First-principles data

LaNbO4 [P2/c], (010) surface, 11.3 Å film
functional: HSEsol+SOC
theoretical direct band gap: 5.224 eV
experimental value: bulk LaNbO4 (monoclinic fergusonite, C2/c): band gap 4.35 eV (powder, UV-vis diffuse reflectance)

VMo3S5Se3 [P3m1]
functional: LDA
density of states within about 0.4 eV of the Fermi energy: 0.182 states/eV per atom
spin polarization near the Fermi level: -9.76 %
maximum spin magnetic moment on a single atom: 0.734 μB

CsGdCdSe3 [Cmcm], neutral Cd vacancy, 36-atom cell, from the pure elements
functional: SevenNet-0 (machine-learned potential)
energy of formation: 1.78 eV

ZnPtRu2Cu [C2/c]
functional: HSE06
theoretical energy band gap: 0.00 eV

Ga3BN2As2 [P1]
functional: PET-OMat-S (machine-learned potential)
volume per atom: 15.1 Å³/atom

RbCsBrI [P4/mmm], substitutional Te impurity at the I site (Te_I), 12.5% Te substitution
functional: PBEsol
total spin magnetic moment of the cell: 0.997 μB
maximum spin magnetic moment on a single atom: 0.412 μB

La2CrGa6 [Fm-3m], (110) surface, 9.4 Å film
functional: r²SCAN
remark: not the ground state
magnetic moment per atom: 0.42 Bohr magnetons per atom

MgMnBi2S4Br2 [C2/m]
functional: r²SCAN+SOC
remark: not the ground state
theoretical energy band gap: 1.29 eV